Calculated properties

formula	symmetry	system	method	remark	result	measured
Sc4SbTe3	I4/mmm	-	r2SCAN+rVV10	-	volume per atom 25.2 Å3/atom	-
BaAl4S7	Pmn21	-	r2SCAN+rVV10	-	volume per atom 22.5 Å3/atom	volume 22.61 Å³/atom (293 K, diffraction)
Sc2GeSe	R-3m	-	r2SCAN+rVV10	-	volume per atom 20.7 Å3/atom	-
Sn6Mn6Dy	P6/mmm	-	r²SCAN	-	volume per atom 19.3 Å3/atom	-
Al2Pd	Fm-3m	type: rutile	a second structure type	-	ΔV/V_initial (initial phase → rutile phase) 13.0 %; calculated Eg^KS(rutile phase) − Eg^KS(initial phase) 0.00 eV	-
TiMn2	P63/mmc	-	r²SCAN	-	volume per atom 14.2 Å3/atom	volume 13.27 Å³/atom (diffraction)
RbGe3As3	Pnma	-	HSE	-	calculated Eg (direct) 1.34 eV	-
SnIn2ZnP4	I-4	reaction: uptake_O2	the RPA on a reaction (on r2SCAN's orbitals)	-	RPA-calculated energy liberated on incorporation of O2 6.42 eV per molecule	-
Pd7Ca3B2	R-3m	-	r²SCAN	-	volume per atom 16.6 Å3/atom	-
TmPd5As	P4/mmm	-	r²SCAN	-	crystal density 11.11 g/cm3; ΔE vs. competing phases -56 meV atom⁻¹; Fermi-level density of states 0.25 per eV per atom	-
Si2BP	I-42d	(211)-oriented surface	r2SCAN+rVV10	may be polar	surface energy per unit area 1.97 J m⁻²	-
Sb4SiS8	F-43m	-	r2SCAN+rVV10	-	G 6 GPa; tensile modulus 16 GPa	-
half-Heusler CoMnSb	F-43m	spin-unpolarized	r²SCAN	-	ΔHf 0.55 eV per atom	-
AlTi2N MAX phase	-	-	the RPA on formation and cohesion (on r2SCAN's orbitals)	from hcp Ti	RPA energy of formation ΔEf -1.177 eV per atom	-
Al3NaCs2F12	R-3m	-	r²SCAN	-	magnetic moment 0.00 Bohr magnetons per atom	-
Cs2CuMnCl6	I4/mmm	-	r2SCANh	the magnetic order is undecided	maximum local moment m_max 4.31 μB; magnetisation μ0M 0.18 T; min(E_non-FM) − EFM 0.0 meV per magnetic atom	-
Bi2Pd3S2	I2_13	-	r²SCAN	-	volume per atom 21.1 Å3/atom	-
zinc-blende AlAs	F-43m	-	AFQMC on cohesion (against r2SCAN)	-	AFQMC correction to the cohesive energy 0.04 eV per atom	-
TiZr2C3	P-3m1	-	r²SCAN	-	magnetic moment 0.00 Bohr magnetons per atom	-
A15 V3As	-	-	r²SCAN	-	volume per atom 13.0 Å3/atom	-
Rb2Ge2S5	C2/c	-	r2SCAN+rVV10	-	incompressibility 17 GPa	-
Y5V2O12	P-1	(100) surface	r2SCAN+U	-	surface energy per unit area 1.24 J m⁻²	-
Ga2GeO5	Pnnm	-	r2SCAN+rVV10	-	calculated E_gap 3.27 eV	-
VCa3N3	Cmcm	-	r²SCAN	-	magnetic moment 0.00 Bohr magnetons per atom	-
InGeTe3	P-31m	(0001)-oriented surface	r2SCAN+rVV10	-	ionization potential (IP) 5.49 eV	-
orthorhombic LuLaO3	-	-	r²SCAN	-	volume per atom 14.6 Å3/atom	-
Sc2Se2S	Fddd	-	r2SCAN+rVV10	-	incompressibility 58 GPa	-
TiRh8	I4/mmm	(110) surface	r²SCAN	-	surface energy per unit area 2.41 J m⁻²	-
ZrTiC	C2/m	(31-1) surface	r²SCAN	-	work function Φ 3.65 eV	-
Cu3Si	P6_3/mmc	-	the RPA on formation and cohesion (on r2SCAN's orbitals)	-	RPA atomization energy per atom 3.58 eV per atom; RPA energy of formation ΔEf -0.02 eV per atom	Cu3Si (phase not stated): formation enthalpy -13.6 kJ/mol
FeNb2B2	P4/mbm	(100)-oriented surface	r²SCAN	-	work function Φ 4.33 eV	-
Cu3Ti3S8	R-3m	-	r²SCAN	-	average potential for lithium uptake down to 0.05 V 1.37 V; capacity for lithium uptake on discharge to 0.05 V 726 mAh/g; ΔV/V (Li half-cell, discharged to 0.05 V) 83 %	-